## lanthanum silver chloride (LaAg5Cl8) [I-4]
r2SCAN + SOC results
r²SCAN bandgap including SOC: 2.45 eV

## SrP2O6 (strontium metaphosphate) [P21/c]
r2SCAN + SOC results
r²SCAN bandgap including SOC: 6.32 eV
experimental value: SrP2O6 (amorphous): optical gap 6.8 eV (VUV transmission edge)

## CdSnSbP [I212121]
r2SCAN + SOC results
r²SCAN bandgap including SOC: 0.00 eV

## PbAcO2Cl [I4mm]
r2SCAN + SOC results
r²SCAN bandgap including SOC: 2.91 eV

## C4H4N2O3 [P21/c]
r2SCAN + SOC results
r²SCAN bandgap including SOC: 4.13 eV

## magnesium tin sulfide (Mg4SnS6) [Cc]
r2SCAN + SOC results
r²SCAN bandgap including SOC: 2.83 eV

## RbIF4 [C2/c]
r2SCAN + SOC results
r²SCAN bandgap including SOC: 3.52 eV

## CaGe3Se4 [Pm]
r2SCAN + SOC results
r²SCAN bandgap including SOC: 0.77 eV

## LiBa4CuO4(CO3)2 [I-42m]
r2SCAN + SOC results
r²SCAN bandgap including SOC: 1.43 eV

## C16H8F8I4S2 [P-1]
r2SCAN + SOC results
r²SCAN bandgap including SOC: 3.31 eV

## lithium indium bromide (Li5InBr8) [F-43m]
r2SCAN + SOC results
r²SCAN bandgap including SOC: 1.89 eV

## BaTeO3 (barium tellurite) [P21/c]
r2SCAN + SOC results
r²SCAN bandgap including SOC: 4.26 eV
experimental value: band gap 4.2 eV (powder, diffuse reflectance)